Task: estimate the HSE03 result for Al6AsP5 (P3m1) (at 1.5 GPa).
Answer: calculated minimum vertical band gap 2.807 eV

Q: What does hybrid DFT (HSE06) give for CsILi2Te (I4mm)?
A: The calculated minimum vertical band gap is 3.704 eV.

Q: What does DFT (PBEsol) give for Cs3Rb5S4 (Pm)?
A: The calculated minimum vertical band gap is 2.023 eV.

Task: estimate the SG4 result for Li2RbSb2Sc (P-3m1).
Answer: calculated minimum vertical band gap 0.467 eV

Task: estimate the hybrid DFT (HSE06) result for RbYLuF7 (Amm2) (on the lattice of CsYLuF7).
Answer: calculated minimum vertical band gap 8.657 eV

Task: estimate the DFT (r2SCAN) result for NaBaHgSb (F-43m).
Answer: calculated minimum vertical band gap 1.317 eV

Q: What does DFT (r2SCAN) give for stannite CuInMn2Se4 (under biaxial strain of -0.75% in the (001) plane)?
A: The calculated minimum vertical band gap is 1.211 eV.

Task: estimate the DFT-LDA result for RaP2O6 (P-31m).
Answer: calculated minimum vertical band gap 4.499 eV

Task: estimate the hybrid DFT (HSE06) result for β-NOTa.
Answer: calculated minimum vertical band gap 3.350 eV
Experiment gives it a smallest direct gap of 2.67 eV (powder, optical).

Q: What does DFT (r2SCAN) give for AgS2Y (P3m1)?
A: The calculated minimum vertical band gap is 2.692 eV.

Task: estimate the optB88-vdW result for HfSSe (P-3m1).
Answer: calculated minimum vertical band gap 1.633 eV

Task: estimate the HSE06+D3(BJ) result for Pt2S3Se3Zr (P3m1) (remark: doubtful: the gap is so narrow that the bands may be crossed or inverted).
Answer: calculated minimum vertical band gap 1.297 eV

Q: What does hybrid DFT (HSE06) give for AlS2Tl (I-4m2)?
A: The calculated minimum vertical band gap is 2.961 eV.

Q: What does GW (G₀W₀@r²SCAN) give for Br2ClIn2Rb (I4/mmm) (same cell size and shape as KIn2ClBr2)?
A: The calculated minimum vertical band gap is 2.921 eV.

Task: estimate the hybrid DFT (HSE06) result for SnTe4Zr (I-4) (same cell size and shape as TiSnTe4).
Answer: calculated minimum vertical band gap 1.196 eV

Task: estimate the r²SCAN+D3(BJ)-ATM result for KORb5STe (P4mm).
Answer: calculated minimum vertical band gap 1.024 eV

Task: estimate the evGW@r²SCAN result for Al2AsInP2 (I-4m2) (under biaxial strain of -3% in the (110) plane).
Answer: calculated minimum vertical band gap 2.370 eV

Task: estimate the evGW@r²SCAN result for PtS2Se2Zr (C2/m).
Answer: calculated minimum vertical band gap 1.419 eV

Task: estimate the optB88-vdW result for ordered CsAgCdTe1.5Se0.5 (C2).
Answer: calculated minimum vertical band gap 0.754 eV

Task: estimate the hybrid DFT (HSE06) result for ordered PbHf0.5Ti0.5O3 (R3).
Answer: calculated minimum vertical band gap 3.999 eV

Q: What does hybrid DFT (HSE06) give for ZrGeO4 (zirconium germanate) (Cmmm) (under biaxial strain of -0.8% in the (010) plane)?
A: The calculated minimum vertical band gap is 3.230 eV, the energy difference ΔE with respect to the unstrained lattice is 3.325 meV per atom and the mean biaxial stress (tension positive) is -5.828 GPa.

Q: What does DFT (PBEsol) give for InTaO4 (indium tantalate) (Cmmm) (under biaxial strain of +4.5% in the (001) plane)?
A: The calculated minimum vertical band gap is 2.167 eV.

Task: estimate the DD-PBE0 result for ordered Ge0.5SiSn0.5PbC2 (P1).
Answer: calculated minimum vertical band gap 0.972 eV

Task: estimate the DFT (PBEsol) result for LiLuSSe (R-3m).
Answer: calculated minimum vertical band gap 2.658 eV

Task: estimate the revM06 result for In2S2Se (Immm).
Answer: calculated minimum vertical band gap 3.013 eV

Q: What does hybrid DFT (HSE06) give for CdF6He2Sn (Fm-3m)?
A: The calculated minimum vertical band gap is 6.189 eV, the Voigt–Reuss–Hill shear modulus is 23.73 GPa, the Young's modulus (Voigt–Reuss–Hill average) is 63.94 GPa, the second-order elastic constant C11 is 153.0 GPa, the second-order elastic constant C12 is 28.01 GPa and the second-order elastic constant C44 is 10.72 GPa.

Q: What does DFT-LDA give for Mg2CdZn2Se5 (I-4m2) (on the lattice of Mg2CdZn2S5)?
A: The calculated minimum vertical band gap is 1.919 eV.

Task: estimate the TPSSh result for LaMg2Se6Ta (R-3).
Answer: calculated minimum vertical band gap 1.208 eV

Task: estimate the mBEEF result for AgCuRb2Te2 (P-6m2).
Answer: calculated minimum vertical band gap 0.658 eV

Task: estimate the OFR2 result for Cs2PtS2 (Immm).
Answer: calculated minimum vertical band gap 1.704 eV

Q: What does hybrid DFT (HSE06) give for AgS2Sc (R-3m)?
A: The calculated minimum vertical band gap is 2.879 eV.

Q: What does rMS-RPBEl give for SnO2 (tin dioxide) (Ibam)?
A: The calculated minimum vertical band gap is 1.605 eV.
Experimentally, SnO2 (P42/mnm) has a band gap of 3.6 eV (bulk).